With PET-OMat-S (machine-learned potential), we obtain for K₂CdCl₄ (potassium cadmium chloride) in I4/mmm a formation energy of -1.74 eV/atom.
With PBEsol, we obtain for InB₂N₂P in P3m1 a formation energy of -0.15 eV/atom.
With MACE-MPA-0 (machine-learned potential), we obtain for Ru3Pt in P-6m2 a formation energy of 0.04 eV/atom.
Calculations on Sc₂InN₃ (scandium indium nitride) in I4/mmm with LAK (remark: doubtful: it includes the strain energy of another functional's geometry) yield a formation energy of -1.34 eV/atom.
With PET-MAD-S 1.6 (machine-learned potential), we obtain for 1T-lithium titanium disulfide in P3̄m1 a formation energy of -1.67 eV/atom.
With PBEsol, we obtain for Zn2HgSeTe2 in I-4m2 a formation energy of -0.36 eV/atom.
Calculations on TaVN₂ (tantalum vanadium nitride) in P6̄m2 with SevenNet-l3i5 (machine-learned potential) yield a formation energy of -0.97 eV/atom.
Calculations on HfGeN₂ in P6̄m2 with PET-OMAD-S (machine-learned potential) yield a formation energy of -0.55 eV/atom.
Calculations on Cr3Si-type Ta₃Si with PBE yield a formation energy of -0.26 eV/atom. Measurements on Ta3Si (P42/n) find a formation enthalpy of -154 kJ/mol (298 K).
Calculations on NbTi3N4 in P4/mmm with r2SCAN yield a formation energy of -1.73 eV/atom.
Calculations on ordered Ti₀.₇₅Zr₀.₂₅N in P6̄m2 with optB88-vdW yield a formation energy of -1.82 eV/atom.
With PET-OMAD-S (machine-learned potential), we obtain for intermetallic TiCuIrAl in F4̄3m a formation energy of -0.66 eV/atom.
Calculations on SrCd2Si2 in I4/mmm with LDA yield a formation energy of -0.27 eV/atom.
With LDA, we obtain for InBN₂ in P4̄m2 a formation energy of -0.32 eV/atom.
With PET-OMat-S (machine-learned potential), we obtain for AgCuGe₂ (silver copper germanide) in P3̄m1 a formation energy of 0.13 eV/atom.
Calculations on NaAg2 in Fd-3m with PET-OMAD-S (machine-learned potential) yield a formation energy of -0.05 eV/atom.
Calculations on TiHfCN in P4/mmm with r2SCAN (remark: doubtful: it includes the strain energy of another functional's geometry) yield a formation energy of -1.57 eV/atom.
Calculations on ordered W₀.₅Mo₀.₅Ge₂ in P4/mmm with PBE yield a formation energy of -0.01 eV/atom.
Calculations on CrB-type CaSi in Cmcm with PBEsol yield a formation energy of -0.59 eV/atom. In the lab, CaSi (Cmcm) shows a formation enthalpy of -99.2 kJ/mol (give or take 0.023, at 298 K, from vapour pressures by Knudsen effusion).
Calculations on KO₃Br in R3m with SevenNet-0 (machine-learned potential) yield a formation energy of -0.71 eV/atom. Experimentally, KO3Br (R3m) has a formation enthalpy of -360.2 kJ/mol (298 K).
Calculations on HfTaC (hafnium tantalum carbide) in R3m with PBEsol yield a formation energy of -0.61 eV/atom.
Calculations on copper mercury iodide in P4̄2m with PBEsol yield a formation energy of -0.38 eV/atom.
With PBEsol, we obtain for K7NaO4 in P-43m a formation energy of -1.08 eV/atom.
Calculations on Al₂NP in P4̄m2 with LDA yield a formation energy of -0.87 eV/atom.
With PBEsol, we obtain for AlB₂P₂As in I4̄m2 a formation energy of -0.17 eV/atom.
With AM05, we obtain for intermetallic Sc₄Cu₃Au in Im3̄m a formation energy of -0.37 eV/atom.
With SCAN, we obtain for L12 TaIr3 in Pm-3m a formation energy of -0.81 eV/atom.
Calculations on SiTaC₂ in R3̄m with r2SCAN yield a formation energy of 0.09 eV/atom.
With PBEsol, we obtain for intermetallic InAuPdSn in P3m1 a formation energy of -0.37 eV/atom.
With MACE-MPA-0 (machine-learned potential), we obtain for LaNiBN in P4/nmm a formation energy of -1.00 eV/atom.
With PBE, we obtain for intermetallic PtCu₃ in P6̄m2 a formation energy of -0.05 eV/atom. As measured, PtCu3 (Pm-3m) has a formation enthalpy of -43.2 kJ/mol.
Calculations on AlP3N4 in P-43m with PET-OMat-S (machine-learned potential) yield a formation energy of 0.59 eV/atom.